First-principles data

Q: What does HSE06@PBE give for a 2D form of InS (using the InSe cell parameters)?
A: The calculated smallest direct gap is 2.515 eV.

Q: What does PBE0 give for TiZr2GeO8 [Cm, No. 8] (ε_biax = +3% in the (100) plane, all other strains zero)?
A: The calculated smallest direct gap is 5.683 eV.

Task: estimate the HSE06@PBE result for InAl5N6 [Cm] (+2.4% biaxial strain in the (100) plane).
Answer: calculated smallest direct gap 3.823 eV

Q: What does PW91 give for ordered Ga0.8Al0.2As [Cm, No. 8] (+1% [010] uniaxial strain)?
A: The calculated smallest direct gap is 0.378 eV.
As measured, Ga0.8Al0.2As (alloy, F-43m) has a band gap of 1.76 eV (film, low temperature, -400 mV bias, photocurrent onset).

Q: What does GW (G₀W₀@PBE) give for monoclinic NaOH (+0.75% (010) biaxial strain)?
A: The calculated smallest direct gap is 5.858 eV.

Q: What does rSCAN give for BSbO4 [I-4]?
A: The calculated smallest direct gap is 3.709 eV.

Task: estimate the PBE0@PBE result for a 2D form of Pt2SnS2Te3Se.
Answer: calculated smallest direct gap 2.476 eV

Task: estimate the TPSS result for beta-Si3N4 [P63/m] (+1% biaxial strain in the (0001) plane).
Answer: calculated smallest direct gap 4.717 eV
In the lab, unstrained Si3N4 (cubic spinel, Fd-3m) shows a band gap of 4.8 eV (powder, soft X-ray absorption and emission spectroscopy).